First-principles data

We ran BLYP on a neutral Cs vacancy (4-fold site) in Cs4ZnAs2 (R-3m) (28-atom cell) (remark: doubtful) and found that its total magnetic moment per cell is 0.002 μ_B and its max. atomic spin moment ms is 0.000 μ_B.

When an AuSbS₂(001) slab (P1̄, triclinic) (11.9-Å-thick slab) is calculated with r²SCAN, the VBM depth below vacuum is 5.78 eV.

When the (110) surface of Sc2NiAl (P4/mmm) (6.8 Å film) is calculated with GGA-PBEsol, the near-Fermi-level density of states (DOS, window half-width ≈ 0.2 eV) is 0.909 states/eV per atom.

We ran LAK on AlMo₂W (P4₂/mmc, tetragonal) and found that its near-Fermi-level density of states (DOS, window half-width ≈ 0.4 eV) is 0.401 states/eV per atom.

We ran PET-MAD-S 1.6 (machine-learned potential) on Pb₃Sc₂Ge (Pm, monoclinic) and found that its bulk modulus B is 63 GPa.

When the (001) surface of Co2SnGe (P21/c) (10.7 Å film) is calculated with HISS, the computed VBM–CBM gap is 0.00 eV.

We ran PBEsol+DMFT on the (100) surface of CaRuNiGa2 (I-4m2) (4.1 Å film) and found that its computed VBM–CBM gap is 0.00 eV.

We ran r2SCAN+rVV10 on a substitutional O impurity at the N site (next to 3 Mg and 3 Mo) in Mo₂ZnMgN₄ (P3̄m1, trigonal) (substitution level 1/16) and found that its energy of substitution is -1.06 eV.

We ran MS-PBEl on a GaAu₂Sr(112̄0) slab (P6₃/mmc, hexagonal) (11.3-Å-thick slab) (remark: doubtful) and found that its near-Fermi-level density of states (DOS, window half-width ≈ 0.2 eV) is 0.577 states/eV per atom.

When Ca₃SiO (Imma, orthorhombic) is calculated with HSE06, the computed largest gap near EF is 0.592 eV and the computed HOMO-LUMO gap is 0.592 eV. Measurements on it find a band gap of 0.87 eV (powder, diffuse reflectance).

We ran GGA-PBEsol on a neutral vacancy on the Pt sublattice (site 3 of 3) in Ga₃AgPt₄Ca₂ (P4̄m2, tetragonal) (40-atom cell, chemical potentials of the pure elements) and found that its E_f is 1.00 eV.

We ran LDA on SnAuMg₄ (R3̄m, rhombohedral) and found that its near-Fermi-level density of states (DOS, window half-width ≈ 0.4 eV) is 0.378 states/eV per atom.